First-principles data

Q: What does DFT-PBE give for RbCuGaN2 in P-4m2, tetragonal?
A: The formation energy is 0.29 eV/atom.

Task: estimate the optB88-vdW result for ordered W0.5Mo0.5GeSi in Cm, monoclinic (under biaxial strain of +1.2% in the (010) plane).
Answer: density of states within about 0.2 eV of the Fermi level 0.171 states/eV per atom

Task: estimate the DFT (LDA) result for 3R-niobium disulfide.
Answer: volume 18.1 Å³/atom

Q: What does vdW-DF-cx give for calcite-type scandium borate?
A: The volume is 10.0 Å³/atom.
As measured, it has a volume of 9.93 Å³/atom (diffraction).